Within revPBE+D3, orthorhombic calcium metagermanate perovskite is found to have an elastic stiffness constant C33 of 301 GPa, an elastic stiffness constant C44 of 116 GPa and an elastic stiffness constant C66 of 134 GPa.
In the lab, EuTiO3 (Pm-3m) shows a C44 of 116.3 GPa (cubic perovskite, single crystal, 288 K, resonant ultrasound spectroscopy). ETO (Pm-3m) was studied in HSE06+D3, where its elastic stiffness constant C33 equals 393 GPa, its elastic stiffness constant C44 equals 125 GPa and its elastic stiffness constant C66 equals 125 GPa.
Within optB88-vdW, iridium triarsenide (Im-3) is found to have an elastic stiffness constant C33 of 249 GPa, an elastic stiffness constant C44 of 78.5 GPa and an elastic stiffness constant C66 of 78.5 GPa.
Within r2SCAN0, cadmium chromium selenide spinel is found to have an elastic stiffness constant C33 of 104 GPa, an elastic stiffness constant C44 of 41.7 GPa and an elastic stiffness constant C66 of 41.7 GPa.